Computed values

We ran DFT-r2SCAN on Ga6Mo in Fm-3m and found that its calculated band gap is 0.00 eV.
When As2Hf3Sb2Zr in P-3m1 (P-3m1 ordering, 5% unlike pairs) is calculated with optPBE-vdW (remark: doubtful: it includes the strain energy of another functional's geometry), the ΔE vs. P3m1 order is 1.280 meV atom⁻¹.
When Cd3HgS3Se in P1 is calculated with DFT-PBEsol, the formation energy is -0.49 eV atom⁻¹.
We ran DFT-r2SCAN on Ir2TaV in P4/mmm (P4/mmm ordering, 0% unlike pairs) and found that its average DOS within approximately ±0.4 eV of the Fermi level is 0.826 states/eV per atom.
When CsKSe in P4/nmm is calculated with AM05, the median optical excitation energy is 5.064 eV.
When CaCs2O4Sn in P-1 (chemically ordered, P-1) is calculated with DFT-HSE06, the calculated band gap is 3.93 eV.
We ran AM05 on BaCrSe3 in Pm-3m (remark: not the ground state) and found that its average DOS within approximately ±0.2 eV of the Fermi level is 1.073 states/eV per atom, its spin polarisation in the vicinity of the Fermi level is 71.96 % and its max. atomic spin moment ms is 2.694 μ_B.
We ran DFT-r2SCAN on Ca3Co2O6 in R-3c and found that its magnetic moment is 0.00 μB/atom. In experiments on Ca3Co2O6 (R-3c), the saturation moment per atom is 0.4364 μB (Ca3Co2O6-type chain structure, magnetization).